First-principles data

crystal, symmetry, case, lab value, functional, remark, result
Sc6Se2Te7, C2/m, -, -, r2SCAN+rVV10, -, reciprocal of the direction-averaged inverse hole effective mass 0.313 m_e
MnFePtNi9, P4mm, -2.4% biaxial strain in the (110) plane, -, PBEsol, -, net magnetization 0.98 μB per atom
ellisite (Tl3AsS3), R3m, -, -, SevenNet-l3i5 (machine-learned potential), -, formation energy -0.32 eV/atom
HfZrO4, Cmmm, -, -, PBE0@PBE, -, "calculated direct gap E_g,dir 6.470 eV"
Hf3NbO8, Pmm2, "uniaxially strained by -2.25% along [001], zero transverse strain", -, optB88-vdW, doubtful, average DOS within approximately ±0.4 eV of the Fermi level 0.307 states/eV per atom
KLaTi2Se6, P4/mmm, -, -, WC, -, average DOS within approximately ±0.2 eV of the Fermi level 0.339 states/eV per atom
Ag3AuCl4, P-43m, -, -, PBEsol+U, -, electron effective mass m* 0.18 m_e
ilmenite NaSbO3, R-3, -, volume 12.92 Å³/atom (diffraction), PET-OMAD-S (machine-learned potential), -, V/N 13.2 Å³ per atom
WGe2, I4/mmm, -, -, PBEsol, without LO-TO splitting, ω_max(Γ) 269 cm^-1
TiGeO4, Cmmm, -, -, PBE, -, V/N 10.3 Å³ per atom
LiNb2O4, Fd-3m, -, -, PET-OMat-S (machine-learned potential), -, V/N 11.6 Å³ per atom
Hf2ZrGeO8, Amm2, -, -, r2SCAN+rVV10, doubtful, reciprocal of the direction-averaged inverse hole effective mass 1.705 m_e
GeSi3O8, Immm, "biaxial ε_∥ = +1.5%, (001) plane", -, HSE06@PBE, -, calculated band gap E_g 5.53 eV
B1 YN, -, "biaxial ε_∥ = -1.6%, (001) plane", unstrained YN (Fm-3m): density 5.887 g/cm³ (X-ray), r2SCAN, -, ρ_calc 5.963 g/cc; mean nearest-neighbour distance 2.409 Å; shortest N–neighbor distance in the first coordination shell 2.409 Å; maximum first-shell N–neighbour separation r_max 2.469 Å; (001) out-of-plane strain 0.863 %
C, Fd-3m, -, "Poisson's ratio 0.07 (diamond, CVD), Vickers hardness 10000 kgf/mm² (diamond, CVD diamond), longitudinal speed of sound 18.5 km/s (diamond, natural diamond), transverse speed of sound 12.3 km/s (diamond, derived from measured elastic constants), Debye temperature 2250 K (compiled low-temperature limit)", PBE, -, "Poisson's ratio from the Hill-averaged bulk and shear moduli 0.073; Vickers hardness (empirical model) 78.27 GPa; speed of sound (longitudinal, polycrystalline) 17.93 km s⁻¹; polycrystalline transverse sound velocity 12.17 km s⁻¹; Θ_D (elastic) 2212 K"
BaSrF4, P4/mmm, -, -, PBE, -, formation energy -3.91 eV/atom
ZrRuBi, P-62m, at 8 GPa, -, PBEsol, -, V/N 18.8 Å³ per atom
NiSi2, Fm-3m, "biaxial ε_∥ = +1.5%, (001) plane", -, PBE, without LO-TO splitting, ω_max(Γ) 333 cm^-1
InGaN2, P3m1, uniaxial strain ε = +2.4% along [0001], "In0.5Ga0.5N (alloy, wurtzite, P63mc): band gap 1.75 eV (film, 295 K, optical absorption)", HSE06@PBE, -, "calculated direct gap E_g,dir 1.157 eV"
Sc2InN3, C2/m, -, -, LDA, -, lattice parameter along the a axis 10.50 Å; b-axis lattice constant 3.175 Å; c 9.010 Å; ρ_calc 6.055 g/cc; mean nearest-neighbour distance 2.197 Å; lattice angle β of the conventional cell 115.7 deg
YLuAl2O6, P-3m1, -, -, PBE, -, bulk modulus B 176 GPa
Sn2GeSiO8, I-4, "biaxial ε_∥ = +0.8%, (110) plane", -, revTPSS, -, electron effective mass m* 0.20 m_e
TaNbSiGe, Pmm2, at 1.5 GPa, -, PBE, -, average DOS within approximately ±0.2 eV of the Fermi level 0.369 states/eV per atom
ScGaGe, P63/mmc, -, -, rSCAN, -, average DOS within approximately ±0.2 eV of the Fermi level 0.494 states/eV per atom